DFT results

Crystal; Symmetry; Case; Method; Remark; Cell volume per atom [Å3/atom]; expt.
BaBi4Cs4Sr3; I-42m; -; PBE0+SOC; -; 52.0; -
Pb3S4Se2Sn3; P1; -; rVV10; -; 28.4; -
ordered ZnS0.8Se0.2; R3m; -; HSE; -; 20.6; -
Ge2PbSi8Sn; P1; -; r²SCAN; -; 22.9; -
ordered MgS0.6Se0.4; Cm; -; GGA-PBEsol; -; 23.9; -
K3MoNaO8W; P3m1; +0.5% strain applied along the [11-20] axis; SOGGA; -; 17.1; -
CdCl2F2Rb2; I4/mmm; -; PET-MAD-S 1.6+D3(BJ) (machine-learned potential); -; 23.2; -
Hf2La2O7 pyrochlore; -; -; r²SCAN+D3(BJ); -; 14.1; -
CuRh3; I4/mmm; -; LDA; -; 12.8; -
Ba5In; P4/mmm; -1.2% biaxial strain parallel to (100); HSE; -; 57.2; -
Al5As3NP; Cm; -; GGA-PBEsol; -; 19.2; -
CdSe; R3m; -; PET-MAD-S 1.6 (machine-learned potential); -; 28.9; CdSe (P63mc): volume = 28.05 Å³/atom (diffraction)
Al2RuTi; P-6m2; -; PET-OMAD-S (machine-learned potential); -; 14.9; -
Co5Fe; P-62m; -; r²SCAN; -; 10.9; -
Ag2Ge2ScY; P3m1; -; LDA; -; 18.6; -
Na3TeF; Pm-3m; -; r²SCAN+D4; -; 20.1; -
perovskite AlCTi3; -; +1.5% strain applied along the [110] axis; HSE; -; 14.4; -
MgCN2; R-3m; -; HSE; -; 7.0; -
AgCNO; Cmcm; -; HSE06+D3; doubtful: it relaxed to a cell whose proportions differ from the given one's by over 8%; 15.9; -
Al2GaP3; I-4m2; +1% biaxial strain parallel to (001); r²SCAN; -; 20.6; -
CNNbZr; R3m; -; r²SCAN+SOC; -; 11.7; -
CdHgTe7Zn5; R3m; -; CAM-B3LYP; -; 30.8; -
Mg2Pd; I4/mmm; -; r²SCAN+SOC; -; 17.7; -
SiSSe; Ima2; -; r²SCAN+rVV10; -; 26.4; -